Formula	Symmetry	System	Theory	Remark	Result	experiment
Au3Sb2Sn	Cmmm, No. 65	-	PW91	-	density of states N(E) averaged over approximately E_F ± 0.2 eV 0.455 states/eV per atom	-
TiSnS4	I-4, No. 82	-1.5% [001] uniaxial strain	DFT (LDA)	-	minimum optical phonon frequency ω_min at the Γ point (imaginary modes negative) 76.25 cm⁻¹	-
CdAl2O4	Fd-3m, No. 227	lattice fixed to that of CdGa2O4	DFT-PBEsol	-	hole eff. mass (directional harmonic avg.) 1.148 m_0	-
Hf3W3C5	Cm	+1.5% biaxial strain in the (001) plane	DFT-r2SCAN	-	atomic volume 12.4 Å³ per atom	-
FeCoPtNi	Pmmm, No. 47	+1.5% [010] uniaxial strain	RPBE	-	density of states N(E) averaged over approximately E_F ± 0.2 eV 0.676 states/eV per atom; average Fermi velocity 3.856 10⁵ m/s; spin polarization near the Fermi level -44.01 %; largest single-site spin moment (m_max) 2.900 μ_B	-
cubic SrCrO3	-	-	PET-OMat-S (machine-learned potential)	-	atomic volume 11.6 Å³ per atom	-
CaZnSSe	P3m1	-	DFT (LDA)	-	hole eff. mass (directional harmonic avg.) 0.448 m_0	-
face-centered cubic Hf	-	-	DFT (LDA)	-	atomic volume 20.6 Å³ per atom	Hf (P63/mmc): volume 22.35 Å³/atom (diffraction)
BaSrZr2O6	Fm-3m, No. 225	-	PET-OMat-S (machine-learned potential)	-	longitudinal wave velocity of the polycrystalline aggregate 6.942 km/s; v_t (polycrystal) 4.017 km/s; Debye temperature (elastic) 539.9 K	-
ordered MnSe0.5Te0.5	P-6m2, No. 187	under biaxial strain of -1.6% in the (0001) plane	DFT-PBE	-	(0001) out-of-plane strain 1.237 %	-
Sc2InAl2N5	Immm	-	DFT-PBEsol	doubtful	hole eff. mass (directional harmonic avg.) 0.501 m_0	-
Ir3NiO6	Cmmm, No. 65	-	DFT-r2SCAN	-	net spin moment 0.20 μB per atom	-
ZnSn3O4	P4mm	-	rVV10	doubtful	conduction-band effective mass 0.72 m_0	-
Pb2ZrTiO6	Pmm2, No. 25	-	SevenNet-0 (machine-learned potential)	-	minimum optical phonon frequency ω_min at the Γ point (imaginary modes negative) -145.9 cm⁻¹	-
SnGeO4	P21/c	+0.8% biaxial strain in the (001) plane	rigid-ion Morse (force field)	-	atomic volume 10.1 Å³ per atom	-
DyHf2Zr	Pmm2, No. 25	-	DFT-PBEsol	-	atomic volume 23.1 Å³ per atom	-